Computed values

When La2ScPd9 (space group P4/mmm) is calculated with DFT (r2SCAN), the imaginary dielectric function ε_2 (interband only) at 3 eV is 18 and the imaginary dielectric function ε_2 (interband only) at 5 eV is 11.

We ran DFT (r2SCAN) on LaNiSb2 (space group I4/mmm) and found that its absolute value of eQV_zz/h at the nickel nucleus is 2.13 MHz and its highest ν_NQR(Ni) is 1.06 MHz.

When LiNbSeS (space group P-3m1) is calculated with r2SCAN shifted to the HSE06 gap, the refractive index in the long-wavelength limit is 3.43, the ion-clamped dielectric constant is 11.8, the optical constant n at 589 nm is 4.65, the birefringence Δn at long wavelengths is 0.780, the birefringence Δn at 589 nm is 1.880 and the E_onset (direct absorption, α = 1/μm) is 1.80 eV.

When C10H20Cl2CuN4O10 (space group P-1) is calculated with r2SCAN+rVV10, the shortest H–O distance is 0.97 angstrom, the shortest H–C distance is 1.08 angstrom, the shortest C–O distance is 1.25 angstrom, the shortest N–C distance is 1.34 angstrom, the shortest C–Cl distance is 1.72 angstrom and the shortest Cu–O distance is 1.95 angstrom.

We ran DFT (r2SCAN) on Zr2Ru5InB2 (space group P4/mbm) (remark: metallic, and in good metals electrons carry most of the heat) and found that its bulk modulus divided by modulus of rigidity is 2.15, its longitudinal wave velocity is 6.19 km/s, its transverse sound velocity is 3.32 km/s, its average sound velocity is 3.70 km/s, its Debye temperature is 458 K and its minimum phonon thermal conductivity is 1.2 W/m-K.

When SrPdAlSi2 (space group I-4m2) is calculated with DFT (r2SCAN), the shortest Si–Si distance is 2.44 angstrom, the shortest Al–Si distance is 2.54 angstrom, the shortest Pd–Si distance is 2.54 angstrom and the shortest Sr–Si distance is 3.21 angstrom.

When Pd3PtIn (space group P-1) is calculated with DFT (r2SCAN), the mean net atomic charge of Pd from Bader analysis is -0.17 e, the mean net atomic charge of Pt from Bader analysis is -0.42 e and the mean net atomic charge of In from Bader analysis is 0.92 e.

We ran DFT (r2SCAN) on the 99Ru Mössbauer effect in Y4RuIr2 (space group R-3m) and found that its Ru isomer shift δ (vs. Ru metal) is -0.24 mm/s, its Ru quadrupole interaction eQV_zz is 0.04 mm/s, its electric field gradient V_zz at Ru is 0.57 ×10²¹ V/m² and its ruthenium electric field gradient (EFG) asymmetry parameter is 0.00.

When LaFeAl5 (space group P4/mmm) is calculated with DFT (r2SCAN), the electric field gradient V_zz at La is 0.11 ×10²¹ V/m², the lanthanum electric field gradient (EFG) asymmetry parameter is 0.00, the absolute value of eQV_zz/h at the lanthanum nucleus is 0.537 MHz, the highest ν_NQR(La) is 0.115 MHz, the electric field gradient V_zz at Fe is 0.94 ×10²¹ V/m² and the iron electric field gradient (EFG) asymmetry parameter is 0.00.

We ran DFT (r2SCAN) on SrCu5Ge2 (space group Immm) and found that its absolute value of eQV_zz/h at the germanium nucleus is 25.3 MHz and its highest ν_NQR(Ge) is 4.20 MHz.

We ran DFT (r2SCAN) on Y4PdAu3 (space group Pmm2) and found that its incompressibility is 89 GPa.

We ran r2SCAN+rVV10 on C2H6O2S (space group Cmcm) and found that its E_form is -0.49 eV per atom. In experiments on it, the formation enthalpy is -449.8 kJ/mol (quoted from NIST WebBook).